Calculated properties

Task: estimate the hybrid DFT (HSE06) result for Si₂CGe (P6₃mc, #186) (-2.25% equibiaxial strain in (0001)).
Answer: density of states within about 0.2 eV of the Fermi energy 0.156 states/eV per atom

Task: estimate the DFT-PBEsol result for ordered Cd₀.₅Zn₀.₅Te (P4̄m2, #115).
Answer: lowest zone-centre optic mode frequency (negative when imaginary) 31.90 cm⁻¹

Q: What does PET-OMAD-S (machine-learned potential) give for ordered Si₀.₅Sn₀.₅ (P6̄m2, #187) (at 1 GPa)?
A: The cell volume per atom is 26.4 Å³/atom.

Q: What does SCAN give for ordered TaGe₀.₂₅Si₁.₇₅ (Pmm2, #25) (remark: doubtful: it includes the strain energy of another functional's geometry)?
A: The E_form is -0.31 eV per atom.

Q: What does DFT-PBEsol give for In₃Al₄Sb₇ (R3m, #160)?
A: The lowest zone-centre optic mode frequency (negative when imaginary) is 22.95 cm⁻¹, the direction-averaged lattice contribution to the thermal conductivity at 300 K is 11.00 W/m·K, the κL perpendicular to c at 300 K is 12.54 W/m·K, the lattice thermal conductivity κL along c at 300 K is 7.912 W/m·K and the average lattice thermal conductivity of the isotopically pure crystal at 300 K is 11.09 W/m·K.

Task: estimate the DFT (LDA) result for LiBeP (P6₃/mmc, #194).
Answer: harmonic average of the effective mass of holes over crystal directions 0.452 m₀

Q: What does DFT-PBEsol give for VRu₂Si (Fm3̄m, #225) (at 5 GPa) (remark: not the ground state)?
A: The net magnetization is 0.20 Bohr magnetons per atom.

In experiments on YCuS2 (Pnma), the volume is 21.06 Å³/atom (diffraction).
Task: estimate the r2SCAN+D3(BJ) result for YCuS2 (P2/m).
Answer: cell volume per atom 20.0 Å³/atom

When BaNb2O6 (C2221) is measured, the band gap is 3.84 eV (powder, diffuse reflectance).
Task: estimate the DD-RSH-CAM result for BaNb2O6 (C2/m).
Answer: theoretical VBM–CBM gap 6.55 eV

Task: estimate the DFT (r2SCAN) result for SrCa₂Ag (P4mm, #99).
Answer: density of states within about 0.2 eV of the Fermi energy 0.939 states/eV per atom, avg. Fermi velocity vF 3.717 10⁵ m/s, polarization-averaged intraband plasma energy 3.704 eV, in-plane Drude plasma frequency 3.577 eV, free-carrier plasma energy in the c direction 3.946 eV and orientation-averaged ρλ product 18.43 10⁻¹⁶ Ω m²

Q: What does hybrid DFT (HSE06) give for CsRbLi₄AsP (Pmm2, #25)?
A: The cell volume per atom is 25.1 Å³/atom.

Task: estimate the MACE-MPA-0 (machine-learned potential) result for HfV₃C₂N₂ (P3m1, #156).
Answer: second-order elastic constant C44 23.84 GPa, Poisson's ratio νH in the Hill approximation 0.388, vL (polycrystal) 6.646 km s⁻¹, transverse elastic wave velocity in the polycrystal 2.839 km s⁻¹ and Debye temperature ΘD from the average sound velocity 443.0 K

Task: estimate the DFT-PBEsol result for Ga₅P₂As₂Sb (R3m, #160) (+0.5% equibiaxial strain in (101̄0)).
Answer: cell volume per atom 22.9 Å³/atom

Task: estimate the r2SCAN+SOC result for BaAlAu₂Zn (I4̄m2, #119).
Answer: cell volume per atom 22.8 Å³/atom

Task: estimate the hybrid DFT (HSE06) result for CaBi₂ (P2₁/m, #11) (cell parameters taken from CaSb₂) (remark: doubtful: a control may not isolate what it is meant to, or may not be quite as described; without LO-TO splitting).
Answer: highest-frequency Γ mode without LO–TO splitting 194 cm⁻¹

Experimentally, unstrained ZnS (cubic, F-43m) has a band gap of 3.68 eV (298 K).
Q: What does HISS give for zinc-blende ZnS (F-43m) (+2% uniaxial strain along [001], other dimensions held)?
A: The theoretical VBM–CBM gap is 3.79 eV.

Task: estimate the r2SCAN+D3(BJ)-ATM result for ordered In₀.₆Ga₀.₄Sb (Cm, #8) (remark: doubtful: it includes the strain energy of another functional's geometry).
Answer: E_form -0.20 eV per atom

Task: estimate the DFT-PBEsol result for Sr2GeO4 (I4/mmm) (+1% biaxial strain in the (001) plane) (remark: without LO-TO splitting).
Answer: highest-frequency Γ mode without LO–TO splitting 571 cm⁻¹

Task: estimate the rVV10 result for nitrous oxide (Pnma, #62) (at 1 GPa).
Answer: lowest zone-centre optic mode frequency (negative when imaginary) 31.99 cm⁻¹

Q: What does DFT (r2SCAN) give for Ge₉C (R3m, #160)?
A: The lowest zone-centre optic mode frequency (negative when imaginary) is 51.17 cm⁻¹.

Task: estimate the DD-RSH-CAM result for MgHg₂Te₃ (Cm, #8).
Answer: theoretical VBM–CBM gap 1.07 eV

Q: What does MVS give for CdHgZn2Se4 (Amm2)?
A: The harmonic average of the effective mass of holes over crystal directions is 0.317 m₀.

Q: What does hybrid DFT (HSE06) give for SrGa₂P₂ (R3̄m, #166)?
A: The theoretical VBM–CBM gap is 0.61 eV.

Q: What does DFT (LDA) give for LaCuGa₂ (R3̄m, #166)?
A: The density of states within about 0.2 eV of the Fermi energy is 0.536 states/eV per atom and the avg. Fermi velocity vF is 4.839 10⁵ m/s.

Q: What does HSE12s give for NaHgSbS₄ (I4̄, #82)?
A: The theoretical direct band gap is 2.862 eV.

Q: What does DFT-PBEsol give for BeSnPAs (Cc, #9)?
A: The cell volume per atom is 20.7 Å³/atom.

Task: estimate the hybrid DFT (HSE06) result for CaSb2ZrO6 (R3).
Answer: theoretical VBM–CBM gap 4.47 eV

Task: estimate the DFT-PBEsol result for In₂BP₃ (I4̄m2, #119).
Answer: cell volume per atom 20.1 Å³/atom

Task: estimate the DFT (LDA) result for V₂O (P3̄m1, #164).
Answer: density of states within about 0.2 eV of the Fermi energy 0.662 states/eV per atom and avg. Fermi velocity vF 2.568 10⁵ m/s

Q: What does PBEsol+U give for Gd₃RhZn₂ (P4/mmm, #123)?
A: The net magnetization is 3.67 Bohr magnetons per atom.

Task: estimate the MVS result for K₂InBiI₄Br₂ (P1, #1).
Answer: CBM effective mass 0.38 m₀

Task: estimate the hybrid DFT (HSE06) result for AgAuAs₂O₄ (Pm, #6).
Answer: harmonic average of the effective mass of holes over crystal directions 0.551 m₀